Computed values

crystal & symmetry & system & lab value & functional & result \\
\hline
defect chalcopyrite CdIn2Te4 & I-4 & Sb substituting for Cd, 1 in 5 & - & r²SCAN & a-axis lattice constant 6.364 Å; lattice parameter c 12.73 Å; ⟨d$_{NN}$⟩ (dopant site, 4-fold coordination) 3.014 Å; change in average atomic volume 1.208 % \\
rock-salt ZrN & Fm-3m & B substituting for N, 25% B & - & GGA-PBEsol & a-axis lattice constant 4.621 Å; ⟨d$_{NN}$⟩ (dopant site, 6-fold coordination) 2.310 Å; change in average atomic volume 4.415 % \\
CuAlCr$_{4}$S$_{8}$ & No. 119 & cobalt substituting for chromium, 1/8 substitution & - & GGA-PBE & a-axis lattice constant 7.012 Å; lattice parameter c 9.906 Å; ⟨d$_{NN}$⟩ (dopant site, 6-fold coordination) 2.320 Å; change in average atomic volume -1.554 % \\
WRuN & No. 129 & carbon substituting for nitrogen, 25% C-doped & - & GGA-PBE & a-axis lattice constant 2.866 Å; lattice parameter c 8.635 Å; ⟨d$_{NN}$⟩ (dopant site, 5-fold coordination) 2.088 Å; change in average atomic volume 1.056 % \\
MnP-type cobalt monophosphide & - & - & a = 5.076, b = 3.281, c = 5.599 Å (diffraction, on the paper's own axes) & GGA-PBEsol & a-axis lattice constant 5.003 Å; unit-cell edge length b 3.232 Å; lattice parameter c 5.472 Å \\
AgPtCu & No. 156 & gold substituting for platinum, 11.1% Au-doped & - & GGA-PBEsol & a-axis lattice constant 2.748 Å; lattice parameter c 6.630 Å; ⟨d$_{NN}$⟩ (dopant site, 12-fold coordination) 2.768 Å; change in average atomic volume 0.647 % \\
CaZn$_{2}$AsSb & No. 156 & - & - & GGA-PBEsol & a-axis lattice constant 4.270 Å; lattice parameter c 7.150 Å \\
RuRh & No. 187 & - & - & GGA-PBEsol & a-axis lattice constant 2.693 Å; lattice parameter c 4.285 Å; density 12.58 g cm⁻³; mean nearest-neighbour (NN) spacing 2.647 Å; smallest interatomic separation 2.647 Å \\
RuIr & No. 164 & - & - & GGA-PBEsol & a-axis lattice constant 2.710 Å; lattice parameter c 8.617 Å; density 17.77 g cm⁻³; mean nearest-neighbour (NN) spacing 2.628 Å; smallest interatomic separation 2.598 Å \\
MoPI & No. 186 & - & - & PBE+D3(BJ) & a-axis lattice constant 3.335 Å; lattice parameter c 12.39 Å; density 7.067 g cm⁻³; mean nearest-neighbour (NN) spacing 2.548 Å; mean layer spacing 6.193 Å \\
Ta$_{2}$WVP$_{4}$ & No. 156 & selenium substituting for phosphorus (next to 3 Ta and 3 W), 6.25% Se-doped & - & GGA-PBEsol & a-axis lattice constant 3.237 Å; lattice parameter c 12.93 Å; ⟨d$_{NN}$⟩ (dopant site, 6-fold coordination) 2.547 Å; change in average atomic volume 0.782 % \\
nickel(II) carbonate & No. 167 & cobalt substituting for nickel, 1/8 substitution & - & GGA-PBE & a-axis lattice constant 4.643 Å; lattice parameter c 14.89 Å; ⟨d$_{NN}$⟩ (dopant site, 6-fold coordination) 2.106 Å; change in average atomic volume 0.385 % \\
In$_{2}$GaP$_{2}$Bi & No. 156 & at a (0001) biaxial strain of -1%, indices referred to the ordered structure's axes & - & GGA-PBEsol & a-axis lattice constant 4.213 Å; lattice parameter c 10.50 Å \\
ordered Zr$_{0.75}$Ti$_{0.25}$O$_{2}$ & No. 121 & niobium substituting for zirconium (4-fold site), 1/12 substitution & - & GGA-PBE & a-axis lattice constant 5.064 Å; lattice parameter c 10.55 Å; ⟨d$_{NN}$⟩ (dopant site, 4-fold coordination) 1.980 Å; change in average atomic volume -0.290 % \\
Sn2GeSiO8 & Pm & Al substituting for Sn (site 2 of 2), 25% Al & - & GGA-PBE & a-axis lattice constant 4.524 Å; unit-cell edge length b 2.983 Å; lattice parameter c 9.178 Å; ⟨d$_{NN}$⟩ (dopant site, 6-fold coordination) 1.938 Å; change in average atomic volume -3.168 % \\
HfZr$_{4}$Ti$_{2}$N$_{7}$ & No. 8 & carbon substituting for nitrogen (next to 1 Hf, 2 Ti and 3 Zr), 14.3% C-doped & - & r²SCAN & a-axis lattice constant 13.94 Å; unit-cell edge length b 3.184 Å; lattice parameter c 7.810 Å; ⟨d$_{NN}$⟩ (dopant site, 6-fold coordination) 2.236 Å; change in average atomic volume 1.164 % \\
α-quartz GeO2 & P3221 & - & a = 4.987, c = 5.652 Å (alpha-quartz type, 300 K, diffraction) & GGA-PBEsol & a-axis lattice constant 4.977 Å; lattice parameter c 5.685 Å \\
titanium orthosilicate & No. 187 & aluminum substituting for silicon, 1/6 substitution & - & LDA & a-axis lattice constant 5.581 Å; lattice parameter c 9.080 Å; ⟨d$_{NN}$⟩ (dopant site, 4-fold coordination) 1.727 Å; change in average atomic volume 1.776 % \\
BiSbBr$_{6}$ & No. 146 & silicon substituting for bismuth, 1/4 substitution & - & PBE+D3(BJ) & a-axis lattice constant 6.986 Å; lattice parameter c 19.08 Å; ⟨d$_{NN}$⟩ (dopant site, 6-fold coordination) 2.576 Å; change in average atomic volume -2.458 % \\
umangite (Cu$_{3}$Se$_{2}$) & - & - & a = 6.402, c = 4.279 Å (diffraction), density = 6.604 g/cm³ (umangite, tetragonal, 298 K, natural mineral) & GGA-PBE & a-axis lattice constant 6.389 Å; lattice parameter c 4.374 Å; density 6.483 g cm⁻³; mean nearest-neighbour (NN) spacing 2.463 Å; smallest interatomic separation 2.442 Å \\
ordered Ga$_{0.5}$Al$_{0.5}$P & No. 115 & cadmium substituting for aluminum, 1/8 substitution & - & GGA-PBE & a-axis lattice constant 3.911 Å; lattice parameter c 5.531 Å; ⟨d$_{NN}$⟩ (dopant site, 4-fold coordination) 2.525 Å; change in average atomic volume 1.270 % \\
KLaTi$_{2}$O$_{6}$ & No. 38 & fluorine substituting for oxygen (site 2 of 3), 8.33% F-doped & - & GGA-PBEsol & a-axis lattice constant 7.872 Å; unit-cell edge length b 5.512 Å; lattice parameter c 5.512 Å; ⟨d$_{NN}$⟩ (dopant site, 2-fold coordination) 2.143 Å; change in average atomic volume 1.166 % \\
In$_{2}$GaP$_{3}$ & No. 156 & lead substituting for gallium (site 1 of 2), 1/6 substitution & - & GGA-PBEsol & a-axis lattice constant 4.094 Å; lattice parameter c 19.94 Å; ⟨d$_{NN}$⟩ (dopant site, 4-fold coordination) 2.694 Å; change in average atomic volume 2.425 % \\
AlCu & No. 123 & nickel substituting for aluminum, 1/16 substitution & - & GGA-PBE & a-axis lattice constant 2.870 Å; lattice parameter c 3.218 Å; ⟨d$_{NN}$⟩ (dopant site, 12-fold coordination) 2.653 Å; change in average atomic volume -2.097 % \\